Calculated properties

At the r2SCAN+rVV10 level, Tl3LaY2Te6 in #12 shows a V/N of 35 Å^3/atom.
At the r²SCAN level, Sr3YMg4 in #123 shows a V/N of 34 Å^3/atom.
According to r2SCAN+rVV10, C17H12N6O3S2 in #15 has a V/N of 11 Å^3/atom.
At the r2SCAN+rVV10 level, Ba8Bi4OF2 in I4/mmm shows a V/N of 35 Å^3/atom.
At the r²SCAN level, Zr12AgIn3 in #123 shows a V/N of 22 Å^3/atom.
At the r²SCAN level, Ca3Y3Ge4 in Amm2 shows a V/N of 25 Å^3/atom.
At the r2SCAN+rVV10 level, RbYbInSe3 in #63 shows a V/N of 30 Å^3/atom.
At the r2SCAN+U level, CuMgPtO4 in Imma shows a V/N of 11 Å^3/atom.
According to r²SCAN, Ba12Cl5F19 in #189 has a V/N of 20 Å^3/atom.
According to r²SCAN, Y6ScMg5 in #71 has a V/N of 28 Å^3/atom.
At the r²SCAN level, LaSc2MgPd4 in #166 shows a V/N of 20 Å^3/atom.
At the r2SCAN+U level, Tl2NiF4 in #139 shows a V/N of 16 Å^3/atom.
According to r²SCAN, La2FePtSi4 in Amm2 has a V/N of 19 Å^3/atom.
At the r2SCAN+U+rVV10 level, CeFe2Cl8 in #12 shows a V/N of 27 Å^3/atom.
According to r²SCAN, trimanganese carbide (Mn3C) in #63 has a V/N of 11 Å^3/atom.
According to r2SCAN+rVV10, Ca8SbAs5 in I-4 has a V/N of 26 Å^3/atom.
According to r²SCAN, Hf2NiPdCu2Al2 in P-4m2 has a V/N of 15 Å^3/atom.
At the r2SCAN+rVV10 level, C12H19BiN2O4S in #7 shows a V/N of 10 Å^3/atom.
At the r2SCAN+rVV10 level, Cs4Na2BiSb in #187 shows a V/N of 45 Å^3/atom.
According to r2SCAN+rVV10, HoTeI in Pmmn has a V/N of 37 Å^3/atom.
At the r2SCAN+rVV10 level, Sr2AsI in #166 shows a V/N of 35 Å^3/atom.
At the r²SCAN level, ditantalum pentoxide (Ta2O5) in #12 shows a V/N of 18 Å^3/atom. As measured, Ta2O5 (Pmmm) has a volume of 12.73 Å³/atom (diffraction).
At the r²SCAN level, HfRhP in #62 shows a V/N of 15 Å^3/atom.
At the r²SCAN level, Ac2AsH3 in #12 shows a V/N of 19 Å^3/atom.